{"formula": "Sc2ZrSi2", "sg": "Pmc21", "case": "spin-paired calculation", "xc": "r2SCAN meta-GGA", "average volume per atom [Å^3/atom]": 19.0}
{"formula": "Zr5OsC3", "sg": "P4/nmm", "xc": "r2SCAN meta-GGA", "average volume per atom [Å^3/atom]": 15.4}
{"formula": "GdMgSn", "sg": "I4/mmm", "xc": "r2SCAN meta-GGA", "average volume per atom [Å^3/atom]": 26.1}
{"formula": "Na2ZnSi2O6", "sg": "Fdd2", "xc": "r2SCAN meta-GGA", "average volume per atom [Å^3/atom]": 12.8, "measured": "volume = 12.87 Å³/atom (diffraction)"}
{"formula": "Li5Fe2N4", "sg": "C2", "xc": "r2SCAN+rVV10", "average volume per atom [Å^3/atom]": 9.3}
{"formula": "Na2CaSb2", "sg": "P42/mnm", "xc": "r2SCAN+rVV10", "average volume per atom [Å^3/atom]": 29.4}
{"formula": "CdI2", "sg": "P-3m1", "xc": "DFT (PBE)", "average volume per atom [Å^3/atom]": 42.2, "measured": "CdI2 (P3m1): volume = 35.47 Å³/atom (diffraction)"}
{"formula": "ThPdSn", "sg": "P63mc", "xc": "r2SCAN meta-GGA", "average volume per atom [Å^3/atom]": 25.4}
{"formula": "WB", "sg": "P-6m2", "case": "no spin", "xc": "DFT (PBE)", "average volume per atom [Å^3/atom]": 11.5, "measured": "WB (I41/amd): volume = 10.27 Å³/atom (diffraction)"}
{"formula": "TaCoSb", "sg": "F-43m", "xc": "r2SCAN meta-GGA", "average volume per atom [Å^3/atom]": 17.4}
{"formula": "K2Pb2O3", "sg": "I213", "case": "spin-paired calculation", "xc": "DFT (PBE)", "average volume per atom [Å^3/atom]": 23.0, "measured": "K2Pb2O3 (I213): volume = 21.31 Å³/atom (diffraction)"}
{"formula": "InTaF6", "sg": "R-3", "xc": "r2SCAN+U", "average volume per atom [Å^3/atom]": 16.3}
{"formula": "cubic CsSrCl3", "sg": "Pm-3m", "xc": "PBE0", "average volume per atom [Å^3/atom]": 36.9}
{"formula": "KCu3Cd(CN)6", "sg": "P312", "xc": "r2SCAN meta-GGA", "average volume per atom [Å^3/atom]": 18.7}
{"formula": "Fe2O2F", "sg": "C2/c", "xc": "r2SCAN+rVV10", "average volume per atom [Å^3/atom]": 10.5}
{"formula": "BaCd2As2", "sg": "I4/mmm", "case": "spin-paired calculation", "xc": "r2SCAN+rVV10", "average volume per atom [Å^3/atom]": 26.1}